When EuOH in R$\bar{3}$m is calculated with DFT-LDA, the max. atomic spin moment m$_s$ is 6.108 μ_B.
When Tb$_2$LaK$_3$S$_6$ in C2/m is calculated with CAM-B3LYP, the max. atomic spin moment m$_s$ is 5.895 μ_B.
When NbFePbSrO$_6$ in F$\bar{4}$3m is calculated with r²SCAN (remark: not the ground state), the max. atomic spin moment m$_s$ is 4.071 μ_B.
We ran HISS on Mn$_4$HgS$_2$Te$_3$ in R3m (constrained to the HgZn$_4$S$_2$Te$_3$ lattice) and found that its max. atomic spin moment m$_s$ is 4.592 μ_B.
When NiSr$_2$BaO$_4$ in C2/c (under 5 GPa pressure) is calculated with HSE, the max. atomic spin moment m$_s$ is 1.490 μ_B.
We ran WC on FeLiF$_4$ in Cmmm (uniaxially strained by +1.6% along [100]) and found that its max. atomic spin moment m$_s$ is 4.053 μ_B.
When ZnMnSr$_2$O$_2$Te$_2$ in Cm is calculated with r2SCANh, the max. atomic spin moment m$_s$ is 3.955 μ_B.
We ran PBEsol+U on rhombohedral bismuth ferrite (uniaxially strained by -1% along [0001]) and found that its max. atomic spin moment m$_s$ is 4.268 μ_B. In the lab, unstrained BiFeO3 (rhombohedrally distorted perovskite, R3c) shows an ordered moment of 4.11 μB (single crystal, for Fe).
We ran r²SCAN on VCrIr3Ni3 in P-6m2 (remark: doubtful: two programs disagree under PBEsol) and found that its max. atomic spin moment m$_s$ is 2.436 μ_B.
When NiC$_2$N$_2$SeS in Cm (uniaxially strained by -1.5% along [010]) is calculated with rVV10, the max. atomic spin moment m$_s$ is 1.303 μ_B, the strain-induced change in total energy is 0.436 meV per atom and the stress along the uniaxial loading direction (positive for tension) is -0.558 GPa.
We ran rVV10 on VInSbF6 in P3 (+2% biaxial strain in the (0001) plane, other dimensions held) and found that its max. atomic spin moment m$_s$ is 2.290 μ_B, its strain-induced change in total energy is 4.354 meV per atom and its avg. in-plane stress (+ = tension) is 2.013 GPa.
When manganese hexafluorozirconate in Fm$\bar{3}$m (constrained to the MnTiF$_6$ lattice) is calculated with GGA-PBEsol, the max. atomic spin moment m$_s$ is 4.224 μ_B.
We ran TPSSh on TiCrNaS$_4$ in Cm (under 10 GPa pressure) and found that its max. atomic spin moment m$_s$ is 2.831 μ_B.
When TlMoOCl$_4$ in C2 (+1.5% biaxial strain parallel to (100)) is calculated with vdW-DF-C09, the max. atomic spin moment m$_s$ is 0.730 μ_B, the strain-induced change in total energy is 1.755 meV per atom and the avg. in-plane stress (+ = tension) is 0.831 GPa.
When FeFrF$_6$ in R$\bar{3}$m is calculated with r2SCAN+rVV10, the max. atomic spin moment m$_s$ is 2.409 μ_B.
We ran r²SCAN on Zn$_2$BeMnO$_4$ in I$\bar{4}$2m (uniaxially strained by -0.8% along [110]) and found that its max. atomic spin moment m$_s$ is 4.171 μ_B, its strain-induced change in total energy is 0.307 meV per atom and its stress along the uniaxial loading direction (positive for tension) is -1.147 GPa.